Simulation summary

* Au2SrSe4 (space group I41/a), neutral H interstitial defect, 28-atom supercell, referenced to the pure elements: PBE+D3(BJ) (remark: doubtful: it includes the strain energy of another functional's geometry) formation energy 0.69 eV
* SiO2, (001)-cut slab, approximately 9 Å thick: HSEsol calculated smallest direct gap 5.224 eV
* Ta2LiNaO6 (space group R3): PBE0@PBE calculated band gap 7.12 eV
* CoPtGeSi(110) surface (space group P4mm), slab thickness = 9.3 Å: LDA (remark: doubtful: it includes the strain energy of another functional's geometry) surface energy 1.13 J/m2
* Sc4O3S3 (space group R32): r2SCAN mean electron effective mass 1.94 m_e
* D03 Ta3W (space group Fm-3m): rSCAN density of states within about 0.4 eV of the Fermi level 0.992 states/eV per atom, energy of mixing from Ta and W in the Im-3m structure -43.47 meV/atom
* ordered In0.5Ga0.5N (space group Cm): r2SCAN calculated widest gap near the Fermi level 0.785 eV, calculated gap between filled and empty levels 0.785 eV; vs experimental value: In0.5Ga0.5N (alloy, wurtzite, P63mc): band gap = 1.75 eV (film, 295 K, optical absorption)
* NbTa2Si6 (space group C222): revTPSS (remark: doubtful: it includes the strain energy of another functional's geometry) formation energy -0.65 eV/atom
* PdPtSe2S2(001) surface (space group P21/c), slab thickness = 11.2 Å: HSE06@PBE calculated smallest direct gap 0.464 eV
* GeBiSbSe4, sheet: HSE06@PBE (remark: doubtful) electron affinity 4.77 eV
* FeSiAs (space group F-43m), neutral As-on-Si antisite, 24-atom cell: PBEsol mean outward shift of the defect site's first shell of neighbours 0.009 Å, largest shift of a host atom 0.051 Å
* B20 SnRh(001) surface, slab thickness = 10.3 Å: r2SCAN work function 4.45 eV
* hexagonal La2O2S (space group P-3m1): r2SCAN (remark: doubtful: it includes the strain energy of another functional's geometry) formation energy -3.52 eV/atom; vs experimental value: formation enthalpy = -1724 kJ/mol, or -3.573 eV/atom (powder, average of compiled experimental values)
* ordered Hf0.5Zr0.5Se2 (space group C2/m), free-standing 2D crystal, 2 layers thick: r2SCAN+rVV10 (remark: doubtful) mean electron effective mass 0.39 m_e
* CuKH3 (space group I4/mcm), Rb atom occupying a K lattice site, 1 in every 8 substituted: LDA calculated gap between filled and empty levels 0.000 eV
* IrTi3Si4 (space group Pm), Bi atom occupying a Si lattice site (site 4 of 4), 12.5% Bi substitution: r2SCAN density of states within about 0.4 eV of the Fermi level 0.552 states/eV per atom
* ordered TiGe0.25Si1.75 (space group C2), Ga atom occupying a Si lattice site (site 1 of 5), 14.3% Ga substitution: revPBE density of states within about 0.4 eV of the Fermi level 0.447 states/eV per atom
* Sn2GeSSe5 (space group Cm), free-standing 2D crystal, 3 layers thick: r2SCAN+D3(BJ) mean distance to the nearest neighbour 2.587 Å, height between the outermost atoms 15.57 Å, mean spacing of the layers 6.184 Å
* BeSiP2(11-20) surface (space group R3m), slab thickness = 9.0 Å: PBEsol mean distance to the nearest neighbour 2.144 Å, distance between the film's outermost nuclei 7.759 Å, shortest distance between two atoms 2.061 Å
* Al8C4SO3 (space group R3m): MACE-MPA-0 (machine-learned potential) (remark: doubtful: it relaxed to a cell whose proportions differ from the given one's by over 8%) volume 14.4 Å³/atom
* SnGe5 (space group P3m1), (11-20) surface, 8.4 Å film, hydrogen-capped: PBE+D3 electron affinity 3.84 eV
* PdNiGeSi (space group Pmm2), Cu substituting for Ni, 12.5% Cu: PBEsol density of states within about 0.4 eV of the Fermi level 0.316 states/eV per atom
* BiSbTe3 (space group P21/m): PBE+D3(BJ) formation energy -0.17 eV/atom
* WSeTe (space group R3m): PBE+D3(BJ) formation energy -0.29 eV/atom
* Cs2PdI6 (space group I4/mmm), (100) surface, 4.4 Å film: r2SCAN mean distance to the nearest neighbour 2.974 Å, distance between the film's outermost nuclei 3.755 Å, shortest distance between two atoms 2.668 Å
* marcasite FeTe2(001) surface (space group Pnnm), slab thickness = 11.5 Å: PBEsol (remark: doubtful) mean distance to the nearest neighbour 2.445 Å, distance between the film's outermost nuclei 9.662 Å, shortest distance between two atoms 2.376 Å
* Ti3Mo5N8 (space group Pmm2): r2SCAN density of states within about 0.4 eV of the Fermi level 0.305 states/eV per atom
* AlTlNi6N2 (space group P4/mmm), neutral B interstitial defect, cell size N_atoms = 40: PBEsol largest shift of a host atom 1.328 Å
* CoFeMn(100) surface (space group Fmm2), slab thickness = 6.8 Å: PBEsol (remark: doubtful) net magnetic moment 2.13 μB/atom
* Ta2O5(010) surface (space group Pmmn), slab thickness = 13.0 Å: HSE06@PBE calculated smallest direct gap 3.914 eV; vs experimental value: bulk Ta2O5 (Amm2): band gap = 4.0 eV (powder, diffuse reflectance)
* Ti2GeO6 (space group C2): r2SCAN formation energy -2.74 eV/atom
* cubic AlAs, neutral missing Al atom, cell size N_atoms = 32: PBE+D3(BJ) (remark: doubtful: the moment doesn't fit the electron count, so bands are partly filled on this k-mesh) net spin moment of the cell 1.723 μB, largest spin moment on one atom 0.120 μB